| crystal | symmetry | method | remark | atomic volume [Å³/atom] | observed |
|---|---|---|---|---|---|
| ZrTe2 | P-3m1, no. 164 | DFT (LDA) | - | 29 | - |
| Na2TaNbO6 | P4/m, no. 83 | DFT-PBE | - | 12 | - |
| NaSi2N3 | Cmc21, no. 36 | PET-MAD-S 1.6 (machine-learned potential) | - | 11 | volume 10.59 Å³/atom (293 K, diffraction) |
| GaAl3O6 | Cm, no. 8 | DFT-PBE | - | 10 | - |
| TiNbC2 | P4/mmm, no. 123 | DFT (LDA) | - | 10 | - |
| GeSi3 | P3m1, no. 156 | DFT (LDA) | - | 20 | - |
| CdZnS2 | P3m1, no. 156 | Stillinger-Weber (force field) | - | 22 | - |
| CsSrI2Cl | Pm, no. 6 | DFT-PBE | - | 48 | - |
| MgBe2PN | C2/m | DFT-PBEsol | - | 11 | - |
| MoReS2Se2 | Cm, no. 8 | PBE+D3(BJ) | - | 18 | - |
| CuPt-ordered In2PAs | R3m | DFT-PBEsol | - | 27 | - |
| ZnSnBr6 | R3 | PBE+D3 | - | 30 | - |
| SrCa | P4/mmm, no. 123 | PET-OMat-S (machine-learned potential) | - | 48 | - |
| BaSrTi2O6 | Imm2, no. 44 | DFT-PBEsol | - | 12 | - |
| Pt3Pd2Ni3Si4 | Pm, no. 6 | SevenNet-0 (machine-learned potential) | doubtful: it relaxed to a cell whose proportions differ from the given one's by over 8% | 13 | - |
| SnGe2SiO8 | P2, no. 3 | DFT-PBE | - | 10 | - |